First-principles data

Task: estimate the SevenNet-0 (machine-learned potential) result for Co2TaY2 (No. 71) (-1.5% biaxial strain in the (001) plane).
Answer: cell volume per atom 19.0 Å³ per atom

Q: What does GGA-PBEsol give for Mg2LaTaO6 (R-3)?
A: The cell volume per atom is 12.8 Å³ per atom.

Task: estimate the r²SCAN result for HgEu (No. 221) (started as CsCl type).
Answer: cell volume per atom 28.7 Å³ per atom
In the lab, it shows a volume of 29.21 Å³/atom (diffraction).

Task: estimate the SevenNet-l3i5 (machine-learned potential) result for Ru7Ti5 (No. 164).
Answer: cell volume per atom 15.5 Å³ per atom

Q: What does HSE give for NiPt7 (No. 225) (remark: doubtful: the run may have ended in a false, metastable or unconverged electronic or spin state)?
A: The cell volume per atom is 14.8 Å³ per atom.

Q: What does GGA-PBEsol give for Ti5Ir (C2/m)?
A: The cell volume per atom is 15.7 Å³ per atom.

Task: estimate the GGA-PBEsol result for Sn2Pb4SeTe5 (No. 156).
Answer: cell volume per atom 31.8 Å³ per atom

Q: What does GGA-PBEsol give for Y3O2 (No. 166)?
A: The cell volume per atom is 17.3 Å³ per atom.